DFT results

β-silicon nitride
functional: HSE06+BSE
binding energy of the first direct exciton: 0.429 eV
refractive index n at 589 nm with electron-hole interaction: 2.053
measured: refractive index = 2.05 (β, at 589 nm, least principal value); Si3N4 (γ (spinel type), Fd-3m): exciton binding energy = 0.6 eV

cubic Ag1 Al1 Cs2 F6 in Fm-3m
functional: HSE06+BSE
binding energy of the first direct exciton: 2.684 eV
refractive index n at 589 nm with electron-hole interaction: 1.605

scheelite strontium tungstate in I41/a
functional: HSE06+BSE
binding energy of the first direct exciton: 1.792 eV
E_opt (first bright exciton): 4.630 eV
refractive index n at 589 nm with electron-hole interaction: 1.969
measured: refractive index = 1.9267 (scheelite, single crystal, at 435.8 nm, in the basal plane, minimum deviation prism)

rhombohedral F6 Fe1 Li1 in R-3, +5.4% shear strain between [0001] and [11-20]
functional: G0W0+BSE
binding energy of the first direct exciton: 3.699 eV
E_opt (first bright exciton): 3.734 eV

wurtzite lithium fluoride
functional: HSE06+BSE
binding energy of the first direct exciton: 2.229 eV
E_opt (first bright exciton): 7.721 eV
refractive index n at 589 nm with electron-hole interaction: 1.408
measured: LiF (Fm-3m): exciton binding = 1.6 eV (an estimate from experimental data aided by calculation), refractive index = 1.3915 (single crystal, at 589 nm, 293 K)

zinc-blende calcium oxide
functional: HSE06+BSE
binding energy of the first direct exciton: 0.748 eV
E_opt (first bright exciton): 4.619 eV
refractive index n at 589 nm with electron-hole interaction: 1.948
measured: CaO (cubic, Fm-3m): refractive index = 1.838 (at 589 nm, 298 K)

calcite calcium carbonate, at 16 GPa
functional: HSE06+BSE
binding energy of the first direct exciton: 2.850 eV
E_opt (first bright exciton): 6.185 eV
refractive index n at 589 nm with electron-hole interaction: 1.766
measured: CaCO3 (R-3c) at ambient pressure: refractive index = 1.58 (powder, average over orientations)

tetragonal lithium zinc phosphate (LiZnPO4) in I-4
functional: HSE06+BSE
binding energy of the first direct exciton: 1.259 eV
E_opt (first bright exciton): 5.889 eV
refractive index n at 589 nm with electron-hole interaction: 1.696

rhombohedral zinc hexafluorozirconate (ZnZrF6) in R-3, +1.6% uniaxial strain along [0001]
functional: HSE06+BSE
binding energy of the first direct exciton: 2.654 eV
E_opt (first bright exciton): 6.573 eV
refractive index n at 589 nm with electron-hole interaction: 1.531

titanium dioxide-B, +2.25% shear strain between [001] and [010]
functional: HSE06+BSE
binding energy of the first direct exciton: 0.537 eV
E_opt (first bright exciton): 4.027 eV
refractive index n at 589 nm with electron-hole interaction: 2.455
measured: unstrained TiO2 (anatase, I41/amd): refractive index = 2.52 (powder, pigment); unstrained TiO2 (rutile, P42/mnm): exciton binding energy = 4 meV (1.6 K, approximate, 1s exciton peak below main edge, wavelength-modulated optical absorption)

α-quartz SiO2 in P3221
functional: HSE06+BSE
binding energy of the first direct exciton: 1.149 eV
refractive index n at 589 nm with electron-hole interaction: 1.601
measured: exciton binding energy = 0.6 eV (α-quartz, single crystal, approximate, absorption edge minus first exciton peak), refractive index = 1.55 (quartz, average index)

ferroelectric LiNbO3 in R3c
functional: HSE06+BSE
binding energy of the first direct exciton: 0.861 eV
E_opt (first bright exciton): 4.434 eV
refractive index n at 589 nm with electron-hole interaction: 2.307
measured: refractive index = 2.2 (at 1550 nm)

AlNbO4 in Pnc2
functional: HSE06+BSE
binding energy of the first direct exciton: 1.033 eV
E_opt (first bright exciton): 3.824 eV
refractive index n at 589 nm with electron-hole interaction: 2.234

AgSnGaF6 in P312, -3% biaxial strain in the (11-20) plane, other dimensions held
functional: HSE06+BSE
binding energy of the first direct exciton: 1.518 eV
refractive index n at 589 nm with electron-hole interaction: 1.851

orthorhombic Li2 P1 Rb1 S2 Se2 in Fmm2
functional: HSE06+BSE
binding energy of the first direct exciton: 0.586 eV

rhombohedral magnesium cyanamide (MgCN2) in R-3m, -2% uniaxial strain along [11-20]
functional: HSE06+BSE
binding energy of the first direct exciton: 1.581 eV
refractive index n at 589 nm with electron-hole interaction: 1.928

SrNb2O6 in C2/m
functional: HSE06+BSE
binding energy of the first direct exciton: 1.241 eV
E_opt (first bright exciton): 4.450 eV
refractive index n at 589 nm with electron-hole interaction: 2.054

tetragonal O8 P1 V1 Y2 in I-4m2
functional: HSE06+BSE
binding energy of the first direct exciton: 1.529 eV
E_opt (first bright exciton): 3.483 eV
refractive index n at 589 nm with electron-hole interaction: 1.892

2H-YCuO2 in P63/mmc
functional: HSE06+BSE
binding energy of the first direct exciton: 0.846 eV
refractive index n at 589 nm with electron-hole interaction: 2.348

orthorhombic Ca1 Mg1 S1 Se1 in Amm2, -3.6% uniaxial strain along [010], other dimensions held
functional: HSE06+BSE
binding energy of the first direct exciton: 0.431 eV
refractive index n at 589 nm with electron-hole interaction: 2.438

tetragonal Fr1 O4 Rb2 Ta1 in I-42m, +1% biaxial strain in the (001) plane
functional: HSE06+BSE
binding energy of the first direct exciton: 0.745 eV
refractive index n at 589 nm with electron-hole interaction: 1.781

rhombohedral strontium hexafluoroplumbate (SrPbF6) in R-3, +4.5% shear strain between [1-100] and [11-20]
functional: HSE06+BSE
binding energy of the first direct exciton: 3.311 eV
E_opt (first bright exciton): 3.416 eV
refractive index n at 589 nm with electron-hole interaction: 1.529

rhombohedral Al1 B3 Ga1 N5 in R3m
functional: HSE06+BSE
binding energy of the first direct exciton: 0.486 eV
E_opt (first bright exciton): 4.153 eV
refractive index n at 589 nm with electron-hole interaction: 2.190

rhombohedral Ba2 Br6 K1 Tl1 in R3
functional: HSE06+BSE
binding energy of the first direct exciton: 1.039 eV
E_opt (first bright exciton): 4.160 eV
refractive index n at 589 nm with electron-hole interaction: 1.992